First-principles data

| formula | symmetry | system | lab value | theory | remark | result |
|---|---|---|---|---|---|---|
| trigonal ordered Ga₀.₅Al₀.₅N | P3m1 | (112̄0)-oriented surface, 4.8 Å thick layer | - | PET-OMAD-S (machine-learned potential) | - | γ_surf 2.15 J/m^2 |
| anatase-type tin dioxide | - | (001)-oriented surface, 20.8 Å thick layer | - | DFT (PBEsol) | doubtful: it includes the strain energy of another functional's geometry | γ_surf 1.69 J/m^2 |
| orthorhombic Sc₃YGaN₅ | Cmcm | - | - | PET-MAD-S 1.6 (machine-learned potential) | - | max. Γ phonon freq. (computed cell) 651.6 cm⁻¹ |
| trigonal TaMo₂SnSe₄S₄ | P3m1 | - | - | DFT (LDA) | - | near-Fermi-level density of states (DOS, window half-width ≈ 0.4 eV) 0.322 states/eV per atom; enthalpy of mixing ΔH_mix from the P6̄m2 end members TaMo₂SnS₈ and TaMo₂SnSe₈ 2.278 meV per atom |
| trigonal BaSr₂Ti₂SnO₉ | P3m1 | - | - | MACE-MPA-0 (machine-learned potential) | - | B_0 159 GPa |
| tungstenite (tungsten disulfide) | P6₃/mmc | free-standing 2D crystal, 2 ML | WS2 (R3m): electron affinity 3.62 eV (film, 1 layer, inverse photoemission with UPS) | HSE06@PBE | - | E_vac − E_CBM 3.54 eV |
| monoclinic hafnium oxide | - | - | formation enthalpy -1117 kJ/mol (298 K) | SevenNet-0 (machine-learned potential) | - | E_f -3.59 eV atom⁻¹ |
| monoclinic ScAlTaNbO₈ | P2 | - | - | DFT (PBE) | doubtful: it includes the strain energy of another functional's geometry | E_f -2.99 eV atom⁻¹ |
| rhombohedral ordered In₀.₅Ga₀.₅S | R3m | free-standing 2D crystal, 4 ML | - | HSE06@PBE | - | computed lowest direct band-gap energy E_dir 1.571 eV |
| trigonal Cd₃Hg₃Be₅ZnS₁₂ | P31m | - | - | DFT (LDA) | - | computed E_g 0.61 eV |
| monoclinic ordered Si₀.₂₅Ge₀.₇₅ | Cm | - | - | DFT (r2SCAN) | - | enthalpy of mixing ΔH_mix with respect to pure C2/m silicon and C2/m germanium 1.515 meV per atom |
| orthorhombic titanium dioxide (TiO₂) | Pnma | (001)-oriented surface, 13.5 Å thick layer | TiO2 (rutile, P42/mnm): electron affinity 4 eV | DFT (PBEsol) | - | E_vac − E_CBM 3.99 eV |
| orthorhombic In₂H₂ClF₃ | Fmmm | - | - | HSE06+D3(BJ) | - | computed E_g 1.39 eV |
| monoclinic Al₁₂P₉Sb₂As | Cm | neutral P-site vacancy (site 4 of 6), supercell size: 24 atoms | - | DFT (LDA) | doubtful | total spin moment m_s of the cell 0.000 μB; largest single-site spin moment (m_max) 0.000 μB |
| trigonal Ga₂AlAs₃ | P3m1 | (112̄0)-oriented surface, 6.0 Å thick layer | - | WC | - | E_vac − E_CBM 4.79 eV |
| tetragonal MoGeSi | I4mm | (110)-oriented surface, 11.5 Å thick layer | - | PW91 | - | WF 4.20 eV |
| trigonal NaTiWO₄ | P3m1 | - | - | hybrid DFT (HSE06) | - | net spin moment 0.12 μB/atom |
| orthorhombic Hf₂CN | Pmmn | (010)-oriented surface, 9.2 Å thick layer | - | PW91 | doubtful: it includes the strain energy of another functional's geometry | γ_surf 1.54 J/m^2 |
| zircon-type dysprosium vanadate | - | - | ordered moment 9 μB (for Dy, 1.85 K) | HSEsol | - | largest single-site spin moment (m_max) 4.920 μB |
| hexagonal ordered TiTe₀.₂₅S₀.₇₅ | P6̄m2 | W substitutional on Ti (3-fold site), 25% W-doped | - | DFT (PBEsol) | - | near-Fermi-level density of states (DOS, window half-width ≈ 0.4 eV) 0.749 states/eV per atom |
| rhombohedral HfZr₃TiN₅ | R3m | Nb substitutional on Hf, sublattice concentration 1/4 | - | DFT (LDA) | - | near-Fermi-level density of states (DOS, window half-width ≈ 0.4 eV) 0.330 states/eV per atom |
| tetragonal copper indium telluride (CuInTe₂) | I4̄2d | (110)-oriented surface, 8.9 Å thick layer | - | DFT (r2SCAN) | - | valence band maximum below the vacuum level 4.87 eV |
| cubic aluminum phosphide | - | (110)-oriented surface, 5.8 Å thick layer | - | DFT (PBE) | - | mean nearest-neighbour distance 2.356 angstrom; film thickness (nucleus to nucleus) 4.262 angstrom; shortest interatomic distance 2.337 angstrom |
| orthorhombic ordered Mg₀.₆Cd₀.₄O | Immm | (010)-oriented surface, 6.7 Å thick layer | - | r2SCAN+D3(BJ)-ATM | - | valence band maximum below the vacuum level 5.21 eV |